With r2SCANh, we obtain for CaWO4 (I41/a) a volume of 12.9 Å³ per atom. Measurements on CaWO4 (I41/a) find a volume of 13.03 Å³/atom (diffraction).

With LAK, we obtain for MgCu2-type Al₂La a volume of 22.9 Å³ per atom.

With B3LYP, we obtain for orthorhombic GaSm₄SbS₉ (Aea2, no. 41) a volume of 24.4 Å³ per atom. Measurements on GaSm4SbS9 (Aea2) find a volume of 22.52 Å³/atom (293 K, diffraction).

Calculations on monoclinic CoP₂ (P2₁/c, no. 14) with HSEsol yield a volume of 12.4 Å³ per atom.